crystal & space group & system & functional & result & measured \\
\hline
Sr$_{4}$Bi$_{3}$ & I$\bar{4}$3d & ε_[111] = +2.4%, uniaxial & LAK & strain energy 1.575 meV atom⁻¹; longitudinal stress in uniaxial tension (+) or compression (−) 0.653 GPa & - \\
Ba$_{3}$HfZr$_{2}$O$_{9}$ & P4/mmm & - & HSE06@PBE & computed VBM–CBM gap 5.10 eV & - \\
MnCuTi$_{2}$O$_{6}$ & R3 & - & DFT (PBEsol) & ρ 5.119 g/cm3; average nearest-neighbor distance 1.910 angstrom; lattice parameter a 5.017 angstrom; c lattice constant 13.85 angstrom; avg. NN distance at the Cu site (6 neighbors) 2.171 angstrom & - \\
Nb$_{2}$CrSi$_{6}$ & C222 & - & MACE-MPA-0 (machine-learned potential) & lowest optical phonon frequency at Γ (imaginary shown as negative) 168.9 1/cm & - \\
SrZrO$_{3}$ (SZO) & Cmcm & - & SevenNet-l3i5 (machine-learned potential) & relative energy vs. the Pnma polymorph 8.07 meV atom⁻¹ & - \\
cubic barium stannate & Pm$\bar{3}$m & - & PET-OMat-S (machine-learned potential) & Voigt–Reuss–Hill shear modulus 87.35 GPa; isotropic Young's modulus in the Voigt–Reuss–Hill (VRH) scheme 215.1 GPa; C$_{11}$ 247.9 GPa; C$_{12}$ 76.22 GPa; C$_{44}$ 88.35 GPa; VRH Poisson's ratio 0.231 & shear modulus 99.9 GPa (cubic, ceramic), Young's modulus 244 GPa (powder, ultrasonic pulse-echo), Poisson's ratio 0.221 (polycrystal, 95% dense, ultrasonic pulse-echo) \\
1T-VS2 & P-3m1 & on the lattice of PtS2 & DFT (LDA) & net magnetic moment μ 0.37 μB/atom & - \\
fcc cobalt & - & - & EAM (force field) & cell volume per atom 11.2 Å3/atom & volume 11.13 Å³/atom (diffraction) \\